DFT results

| Compound | Space group | System | Method | Remark | Result | experimental value |
|---|---|---|---|---|---|---|
| vanadyl phosphate | C2/c, monoclinic | - | PET-OMAD-S (machine-learned potential) | - | shear modulus (Hill average) 49.71 GPa; Young's modulus (Hill average) 122.5 GPa; energy relative to the P4/nmm structure 40.29 meV/atom; Poisson's ratio (Hill average) 0.232; longitudinal speed of sound in a polycrystal 6.543 km/s; transverse speed of sound in a polycrystal 3.863 km/s | - |
| CH7N7O4 | Pc | +1.5% biaxial strain in the (001) plane | r2SCAN+D4 | - | volume 9 Å³ per atom | unstrained CH7N7O4 (Pc): volume = 9.59 Å³/atom (293 K, diffraction) |
| BaPdGa | P2_1/c, monoclinic | - | SevenNet-0 (machine-learned potential) | without LO-TO splitting | highest zone-center phonon frequency 215 cm⁻¹ | - |
| rhombohedral KNbO3 | R3m | +2% biaxial strain in the (10-10) plane | B3PW91 | - | computed band gap 3.7 eV | - |
| PbHg2SSe2 | Cmc2_1, orthorhombic | - | PET-MAD-S 1.6 (machine-learned potential) | - | volume 31 Å³ per atom | - |
| SrMgZnSi2 | I-4, tetragonal | - | PET-OMat-S (machine-learned potential) | - | volume 21 Å³ per atom | - |
| FeZn5Cd | Ama2 | - | GAM | - | density of states within about 0.4 eV of the Fermi level 0.525 states/eV per atom; spin polarisation near the Fermi level -49.36 %; largest spin moment on one atom 2.271 μB | - |
| Ta3Cr5 | Cmmm, orthorhombic | -1.5% uniaxial strain along [010] | r²SCAN | - | lattice constant a 6.064 Å; lattice constant b 8.469 Å; lattice constant c 4.291 Å; density 12.10 g/cm³; mean distance to the nearest neighbour 2.583 Å; shortest distance from Cr to its first shell of neighbours 2.563 Å | - |